{"compound": "inverse spinel magnesium indate", "space_group": "Imma", "method": "hybrid DFT (HSE06)", "calculated band gap [eV]": 2.97}
{"compound": "Hf2TaInC2", "space_group": "P63/mmc", "method": "phonons alone in r2SCAN, at 300 K", "mean free path of electrons at 300 K in r2SCAN [nm]": 13.1}
{"compound": "Cs5AgTi6Se27", "space_group": "P31c", "method": "r2SCAN+rVV10", "volume [Å³/atom]": 28.6, "expt.": "volume = 28.50 Å³/atom (153 K, diffraction)"}
{"compound": "BaSrBiInO6", "space_group": "F-43m", "method": "r2SCAN+rVV10", "calculated band gap [eV]": 0.38}
{"compound": "AcAs", "space_group": "Fm-3m", "system": "temperature: 300, bands: hse06, carriers: holes, doping: 19", "method": "AMSET without the carriers' screening of phonons (r2SCAN's bands fitted to HSE06's, with spin-orbit coupling)", "Seebeck coefficient with 10¹⁹ holes per cm³ at 300 K by AMSET [μV/K]": 220, "peak power factor with holes at 300 K by AMSET [μW/(cm K²)]": 11.9, "peak power factor with holes at 300 K by AMSET along the best axis [μW/(cm K²)]": 11.9, "ratio of the best axis's peak power factor with holes at 300 K by AMSET to the worst axis's at that doping": 1.0, "peak figure of merit with holes at 300 K for an assumed lattice": 0.20}
{"compound": "Nb8Fe", "space_group": "Fmmm", "method": "r2SCAN+rVV10", "net moment [μB/atom]": 0.00}
{"compound": "Mg2Al2Se5", "space_group": "P-3m1", "method": "a thermal average over PBEsol's bands (fitted to HSE06's, with spin-orbit coupling)", "holes' conductivity mass on HSE06's bands [mₑ]": 0.998}
{"compound": "Sc2SnTe4(4 0 -1) surface", "space_group": "C2/m", "method": "DFT (r2SCAN)", "surface energy [J/m2]": 0.22}
{"compound": "Ga2SiTe", "space_group": "I-42d", "method": "DFT (r2SCAN)", "electronic permittivity by r2SCAN": 12.21}
{"compound": "Ba2CoO3", "space_group": "Immm", "method": "r2SCAN+rVV10", "energy of formation [eV/atom]": -2.33}
{"compound": "Pd5AlP", "space_group": "P4/mmm", "method": "DFT (r2SCAN)", "bulk modulus [GPa]": 185}
{"compound": "CaGeTe2", "space_group": "Pm", "method": "r2SCAN+rVV10", "density [g/cm³]": 5.01, "energy above competing phases [meV/atom]": 47, "cohesive energy [eV/atom]": 3.77}
{"compound": "CaSnO3", "space_group": "I4/mcm", "system": "(100) surface", "method": "DFT (r2SCAN)", "remark": "perhaps lowered by a distortion", "surface energy [J/m2]": 1.32}
{"compound": "CsZnP", "space_group": "P63/mmc", "method": "a thermal average over PBEsol's bands (fitted to HSE06's)", "electrons' conductivity mass [mₑ]": 0.39}
{"compound": "Ti3Ta2B6", "space_group": "Cmmm", "method": "the Boltzmann equation for a metal (r2SCAN, scaled by Ziman's formula, with PBEsol's spin-orbit correction)", "phonon-limited resistivity at 77 K by Ziman's formula [μΩ cm]": 0.83}
{"compound": "MgAl2SiN4", "space_group": "I-42m", "method": "AMSET without the carriers' screening of phonons (r2SCAN's bands fitted to HSE06's, with spin-orbit coupling)", "mobility of holes at 900 K by AMSET [cm²/(V s)]": 1, "peak power factor with holes at 900 K by AMSET [μW/(cm K²)]": 6.7, "Seebeck coefficient with 10¹⁹ holes per cm³ at 900 K by AMSET [μV/K]": 647, "peak figure of merit with holes at 900 K for an assumed lattice": 0.54, "mobility of holes at 900 K by AMSET along the second-best axis [cm²/(V s)]": 1, "rate at which polar phonons scatter holes in the pure crystal at 900 K [per ps]": 402.9}
{"compound": "DyBi2O4Br", "space_group": "P4/mmm", "method": "r2SCAN+rVV10", "density [g/cm³]": 8.79, "energy above competing phases [meV/atom]": -82}
{"compound": "BaTaO3", "space_group": "Pm-3m", "method": "DFT (r2SCAN)", "root-mean-square Fermi velocity [10⁵ m/s]": 7.36, "plasma frequency along a [eV]": 4.89, "plasma frequency along b [eV]": 4.89, "plasma frequency along c [eV]": 4.89}
{"compound": "La3Ga5O12", "space_group": "Ia-3d", "system": "(100) surface", "method": "DFT (r2SCAN)", "surface energy [J/m2]": 1.29}
{"compound": "YRh3In2", "space_group": "P-3m1", "method": "DFT (r2SCAN)", "bulk modulus [GPa]": 150}
{"compound": "Zn5Te4S", "space_group": "Imm2", "method": "r2SCAN+rVV10", "lattice thermal conductivity along a at 300 K by the Boltzmann equation in r2SCAN [W/(m K)]": 10.12, "lattice thermal conductivity along b at 300 K by the Boltzmann equation in r2SCAN [W/(m K)]": 7.91, "lattice thermal conductivity along c at 300 K by the Boltzmann equation in r2SCAN [W/(m K)]": 9.05, "free path beyond which half of the heat is carried at 300 K by the Boltzmann equation in r2SCAN [nm]": 190.4, "mean lattice thermal conductivity with one isotope of each element at 300 K by the Boltzmann equation in r2SCAN [W/(m K)]": 9.30, "share of the heat-carrying phonons' scattering that is by four-phonon collisions at 300 K by the Boltzmann equation in r2SCAN [%]": 15.4}
{"compound": "Cs2BiHgBr6", "space_group": "Fm-3m", "method": "r2SCAN+rVV10", "calculated band gap [eV]": 0.00}
{"compound": "MgCdSeS", "space_group": "P3m1", "method": "strained cells' stresses (r2SCAN)", "longitudinal modulus, as AMSET was given it [GPa]": 77}
{"compound": "KAuTe(11-20) surface", "space_group": "P63/mmc", "method": "r2SCAN+rVV10", "surface energy [J/m2]": 0.40}
{"compound": "hexagonal gallium(II) telluride", "method": "derived from AMSET without the carriers' screening of phonons (r2SCAN's bands fitted to HSE06's, with spin-orbit coupling), and from the phonons' Boltzmann equation (r2SCAN+rVV10)", "peak figure of merit with electrons at 300 K for the calculated lattice": 0.0429}
{"compound": "Bi3ScS6", "space_group": "R-3", "method": "hybrid DFT (HSE06)", "highest vibration at Γ, without the longitudinal shift, in HSE06 [cm⁻¹]": 341, "strength of the strongest infrared line in HSE06 [km/mol per formula unit]": 1842, "strength per volume of all the infrared lines in HSE06 [km/mol per Å³]": 29.55, "share of the strongest infrared line in the strength of all, in HSE06 [%]": 24}
{"compound": "CaPtIn2", "space_group": "Cmcm", "method": "DFT (r2SCAN)", "shear modulus [GPa]": 33, "Young's modulus [GPa]": 87}
{"compound": "Li4Ti5V3O16", "space_group": "P2/m", "method": "r2SCAN+U", "bulk modulus [GPa]": 130}
{"compound": "Zr2AlN", "space_group": "P63/mmc", "method": "DFT (r2SCAN)", "London penetration depth without defects in r2SCAN, with any correction for spin-orbit coupling [nm]": 57, "coherence length without defects in r2SCAN, with any correction for spin-orbit coupling [nm]": 1817, "product of λ and the phonons' mean square energy in r2SCAN, with any correction for spin-orbit coupling [meV²]": 367, "logarithmic mean energy of the phonons that couple in r2SCAN, with any correction for spin-orbit coupling [meV]": 24.4, "thermodynamic critical field at 0 K [mT]": 2}
{"compound": "Er2GaSe", "space_group": "Cmcm", "method": "r2SCAN+rVV10", "density [g/cm³]": 8.89, "energy above competing phases [meV/atom]": -16, "states at Fermi level [per eV per atom]": 0.36}
{"compound": "Mg6ZnMnO8", "space_group": "P4/mmm", "method": "r2SCAN+U", "remark": "without scattering by spins", "lattice thermal conductivity along a at 300 K by the Boltzmann equation in r2SCAN+U [W/(m K)]": 20.82, "lattice thermal conductivity along b at 300 K by the Boltzmann equation in r2SCAN+U [W/(m K)]": 20.82, "lattice thermal conductivity along c at 300 K by the Boltzmann equation in r2SCAN+U [W/(m K)]": 21.29, "lattice thermal conductivity in its best direction at 300 K by the Boltzmann equation in r2SCAN+U [W/(m K)]": 21.29, "mean lattice thermal conductivity with one isotope of each element at 300 K by the Boltzmann equation in r2SCAN+U [W/(m K)]": 21.63}
{"compound": "CsIn5S8", "space_group": "C2/m", "method": "r2SCAN+rVV10", "bulk modulus [GPa]": 49}